compound	symmetry	system	theory	remark	result	measured
rhombohedral NbS$_{2}$	R$\bar{3}$m, #166	-	LDA	-	density of states within about 0.2 eV of the Fermi energy 0.636 states/eV per atom; Fermi velocity averaged over the Fermi surface 4.184 10⁵ m/s	-
tetragonal CaMgGa$_{2}$Al	I$\bar{4}$m2, #119	-	optB88-vdW	-	average volume per atom 21.4 Å3/atom	-
monoclinic Al$_{2}$Ti$_{2}$O$_{7}$	C2/c, #15	pressure: 12 GPa	TPSS	-	directionally averaged hole effective mass (harmonic mean) 2.399 m₀	-
tetragonal Li$_{4}$UO$_{5}$	I4/m, #87	+2.25% (001) biaxial strain	r²SCAN+rVV10+SOC	-	calculated energy gap 1.94 eV	-
monoclinic Pb$_{5}$SnS$_{5}$Se	Pm, #6	uniaxially strained by -1% along [100]	HSE	-	largest Se–ligand distance in the first coordination shell 3.049 angstrom	-
orthorhombic ScGa$_{2}$N$_{3}$	Amm2, #38	in the unit cell of ScAl$_{2}$N$_{3}$	HLE16	-	electron effective mass 0.23 m₀	-
rhombohedral LuCuO$_{2}$	R$\bar{3}$m, #166	-	GGA-PBEsol	without LO-TO splitting	highest Γ-point phonon frequency 685 cm^-1	-
monoclinic Co$_{6}$Cu$_{3}$AlIn$_{2}$	C2/m, #12	-	GGA-PBEsol	-	magnetic moment per atom 0.54 μB per atom	-
Ba4Ir2AuZn	P-6m2	-	GGA-PBEsol	-	average volume per atom 36.1 Å3/atom	-
trigonal TiIrCuAl$_{5}$	P3m1, #156	+1% (0001) biaxial strain	r²SCAN	-	(0001) out-of-plane strain -1.076 %	-
Cu2HgZrS2Te2	C2	-2.25% uniaxial strain along [001]	GGA-PBEsol	-	average volume per atom 24.5 Å3/atom	-
orthorhombic MgCdZnHgTe$_{4}$	Pmm2, #25	uniaxially strained by -1% along [010]	mBJ	-	electron effective mass 0.16 m₀	-
monoclinic Lu$_{3}$ScHfN$_{4}$	Cm, #8	sheared by +1.5% between the [010] and [100] axes	WC	-	density of states within about 0.2 eV of the Fermi energy 0.300 states/eV per atom	-
tetragonal Ir$_{3}$NiSi$_{2}$	I$\bar{4}$2d, #122	-	HSE	-	calculated energy gap 0.00 eV	-
monoclinic In$_{3}$Al$_{2}$GaN$_{5}$Sb	Cm, #8	-	r²SCAN	doubtful	density of states within about 0.4 eV of the Fermi energy 0.195 states/eV per atom	-
cubic LiMgPtPb	F$\bar{4}$3m, #216	-	GGA-PBEsol	-	B$_{0}$ 81 GPa	-
WC-type NbN	P$\bar{6}$m2, #187	-	CHGNet 0.3.0 (machine-learned potential)	-	average volume per atom 11.1 Å3/atom	volume 10.44 Å³/atom (diffraction)
Cs2MnF6	P-3m1	+2% biaxial strain in the (0001) plane, other dimensions held	GGA-PBEsol	-	mean nearest-neighbor separation 2.115 angstrom; d$_{min}$(Cs–first shell) 3.132 angstrom; largest Cs–ligand distance in the first coordination shell 3.255 angstrom	-
Ca2CuRh3	R-3m	-	GGA-PBEsol	-	density ρ 7.345 g/cm^3; mean nearest-neighbor separation 2.746 angstrom; a-axis length 5.306 angstrom; c-axis length 12.59 angstrom; ⟨d⟩ from the Cu site to its 6 NNs 2.597 angstrom	-
tetragonal AgIn$_{3}$Sb$_{3}$	I4mm, #107	-	GGA-PBEsol	-	E$_{form}$ 0.09 eV per atom	-
Cu6GaSb	Pmm2	-	LDA	-	average volume per atom 12.9 Å3/atom	-
trigonal LaPtSbO$_{6}$	P$\bar{3}$1c, #163	-	r²SCAN	-	electron effective mass 2.57 m₀	-
orthorhombic MoRu$_{4}$Co$_{3}$	Cmm2, #35	pressure: 1.5 GPa	r²SCAN	-	magnetic moment per atom 0.48 μB per atom	-
orthorhombic Cs$_{3}$RbSe$_{2}$	Fmmm, #69	-	LDA	doubtful: it includes the strain energy of another functional's geometry	energy difference ΔE with respect to the P$\bar{4}$m2 ordered configuration -1.191 meV atom⁻¹	-